Q: What does PET-OMAD-S (machine-learned potential) give for PtRh2Sc3 [P4/mmm] (-2% biaxial strain in the (001) plane)?
A: The E_strained − E_unstrained is 3.873 meV/atom and the direction-averaged in-plane stress σip (positive for tension) is -2.044 GPa.

Task: estimate the PET-OMat-S (machine-learned potential) result for Au4HfSc [C2/m].
Answer: ΔEf -0.74 eV per atom

Q: What does HSE06 give for Na4Cu2I5Cl [C2/m]?
A: The electron effective mass m* is 0.27 m_0.

Q: What does rSCAN give for beta-GaAgO2 (+1% biaxial strain in the (100) plane)?
A: The median of the optical transition energies is 6.671 eV.

Task: estimate the PBEsol result for HfCuGe [P63/mmc].
Answer: cell volume per atom 15.6 Å³ per atom

Task: estimate the HSE06 result for CrLiKO4 [I-4] (+2% biaxial strain in the (001) plane).
Answer: cell volume per atom 17.9 Å³ per atom
Experimentally, unstrained CrLiKO4 (Pna21) has a volume of 15.01 Å³/atom (diffraction).

Task: estimate the PBEsol+DMFT result for VPd3 [Pm-3m].
Answer: maximum dynamically screened moment of a d shell in the paramagnetic state 1.740 μB, max. d-shell μ_inst 2.446 μB and m*/m_band 2.602

Task: estimate the PBEsol result for MgLi2SiS2Se2 [C2].
Answer: incompressibility 42 GPa

Task: estimate the HSEsol result for 6R-TaSe2 [R3m] (+1% biaxial strain in the (0001) plane).
Answer: D(E) averaged from about 0.2 eV below to about 0.2 eV above EF 0.493 states/eV per atom

Task: estimate the HSE06 result for Co2RuFeY4 [Pm] (+1.5% biaxial strain in the (010) plane, other dimensions held) (remark: doubtful: the cell isn't fully relaxed).
Answer: computed VBM–CBM gap 0.00 eV

Task: estimate the MACE-MPA-0 (machine-learned potential) result for BaZrGeO5 [C2/c].
Answer: incompressibility 104 GPa

Q: What does PBEsol give for NiAuBaF6 [C2] (remark: doubtful: the gap is so narrow that the bands may be inverted)?
A: The electron effective mass m* is 5.76 m_0.

Task: estimate the CHGNet 0.3.0+D3(BJ) (machine-learned potential) result for PtLa4O8 [Cmmm].
Answer: cell volume per atom 14.2 Å³ per atom

Q: What does r2SCAN give for Sn2InAg4Sb [Pmm2] (remark: doubtful: it relaxed to a cell whose proportions differ from the given one's by over 8%)?
A: The cell volume per atom is 22.5 Å³ per atom.

Task: estimate the MACE-MPA-0 (machine-learned potential) result for C15 Rh2Eu (-3.6% biaxial strain in the (001) plane, other dimensions held).
Answer: E_strained − E_unstrained 46.27 meV/atom and direction-averaged in-plane stress σip (positive for tension) -12.06 GPa

Task: estimate the r2SCAN result for LuSiNO2 [Imma].
Answer: computed VBM–CBM gap 2.77 eV